Calculated properties

ordered Sn0.75Si0.25O2 (space group No. 148) was studied in GGA-PBE, where its bulk modulus equals 193 GPa.

Within optB88-vdW, WMoTe4 (space group P-6m2) (remark: doubtful) is found to have an electron effective mass m* of 0.88 m0.

Zn3Bi2S2Cl8 (space group No. 12) was studied in DFT-LDA, where its hole effective mass m_h* harmonically averaged over directions equals 1.331 m0, its Voigt–Reuss–Hill shear modulus equals 18.07 GPa, its E_Hill equals 48.62 GPa and its Poisson's ratio (Hill) equals 0.346.

Within PET-OMat-S (machine-learned potential), InSb (+2% (001) biaxial strain) is found to have a lowest ω_opt(Γ) (< 0 if imaginary) of 156.3 cm-1.

Within r²SCAN, Ga7Te10 (space group No. 155) (-1.2% [1-100] uniaxial strain) is found to have an energy relative to the unstrained structure of 0.576 meV per atom and a uniaxial stress (tension positive) of -0.408 GPa.

Cu2SnMoSe6 (space group R3) (on the lattice of Cu2SnMoS6) was studied in RPBE, where its DOS within ~0.2 eV of E_F equals 0.406 states/eV per atom.

Within GGA-PBE, L12 Cu3Al (space group No. 221) is found to have a bulk modulus of 132 GPa.

FeSi-type MnSi (+2% (111) biaxial strain) was studied in GGA-PBE, where its a-axis length equals 4.562 Å, its mass per unit volume equals 5.811 g cm⁻³, its mean NN distance equals 2.298 Å, its minimum first-shell distance around Si equals 2.265 Å, its largest Si–ligand distance in the first coordination shell equals 2.865 Å and its ε_zz (z normal to the (111) plane) equals -1.083 %. Experimentally, unstrained MnSi (FeSi type, P213) has a density of 5.815 g/cm³. Experimentally, unstrained MnSi (P213) has a = 4.56 Å.

Within r²SCAN, TiWO4 (space group No. 119) (in the NbWO4 lattice) is found to have a DOS within ~0.2 eV of E_F of 0.380 states/eV per atom.

GdLuO3 (space group No. 62) was studied in PBE+U, where its a-axis length equals 5.916 Å, its cell parameter along the b axis equals 8.313 Å and its unit-cell parameter c equals 5.653 Å.

WMo7N8 (space group P3m1) (-4.5% biaxial strain in the (0001) plane) was studied in GGA-PBE, where its DOS within ~0.4 eV of E_F equals 0.506 states/eV per atom, its energy relative to the unstrained structure equals 84.75 meV per atom and its mean in-plane stress σ_∥ (positive = tensile) equals -29.50 GPa.

Within PET-OMAD-S+D3(BJ) (machine-learned potential), SnF4 (space group I4/mmm) is found to have a mean atomic volume of 13 Å³ per atom. Measurements on it find a volume of 13.01 Å³/atom (diffraction).

TiIrPd2Si4 (space group Pm) (+1% biaxial strain in the (001) plane) was studied in GGA-PBEsol, where its largest Ti–ligand distance in the first coordination shell equals 2.521 Å and its ε_zz (z normal to the (001) plane) equals -1.131 %.

Within GGA-PBEsol, ordered Li2MgSi0.5Sn0.5 (space group No. 35) (+1% [001] uniaxial strain) is found to have an a-axis length of 9.164 Å, a cell parameter along the b axis of 9.157 Å, a unit-cell parameter c of 6.621 Å, a mass per unit volume of 2.668 g cm⁻³, a mean NN distance of 2.711 Å and a minimum first-shell distance around Si of 2.765 Å.

Within r²SCAN, RbGe2AsBr2 (space group No. 187) is found to have a bulk modulus of 34 GPa.

Within DFT-LDA, NbW3CrN5 (space group No. 156) (-1.5% (0001) biaxial strain) is found to have a DOS within ~0.2 eV of E_F of 0.552 states/eV per atom.